crystal  space group  system  method  remark  atomic volume [Å³ per atom]  lab value
tetragonal rutile SnO2  -  -  GGA-PBE  -  13.0  volume 11.92 Å³/atom (diffraction)
triclinic Li4GeO4  P-1, triclinic  +2% biaxial strain in the (001) plane  PET-OMat-S (machine-learned potential)  -  10.4  unstrained Li4GeO4 (Cmcm): volume 9.60 Å³/atom (diffraction)
orthorhombic ZnB2CSi  Pmn21, orthorhombic  +1.2% uniaxial strain along [100]  CHGNet 0.3.0 (machine-learned potential)  doubtful: it relaxed to a cell whose proportions differ from the given one's by over 8%  13.1  -
Cd4HgSe5  P3m1  +2.4% biaxial strain in the (0001) plane  Stillinger-Weber (force field)  -  28.7  -